Computed values

According to r²SCAN0+SOC, tetragonal SnHfSi₂O₈ (I4̄m2, tetragonal) has a calculated minimum vertical band gap of 6.284 eV.
According to GW (G0W0@HSE06), alpha-cristobalite SiO₂ (-0.5% biaxial strain parallel to (001)) has a calculated minimum vertical band gap of 9.200 eV. Experimentally, unstrained SiO2 (P42/mnm) has an optical gap of 8.75 eV (single crystal, 290 K, optical absorption threshold).
At the HSE12s level, Sc3GaN4 (I4/mmm) (at 10 GPa) shows a calculated minimum vertical band gap of 1.733 eV.
At the HSE06 level, rhombohedral MoZn₃O₆ (R3, rhombohedral) shows a calculated minimum vertical band gap of 3.235 eV and a harmonic average of the effective mass of holes over crystal directions of 1.071 m_0.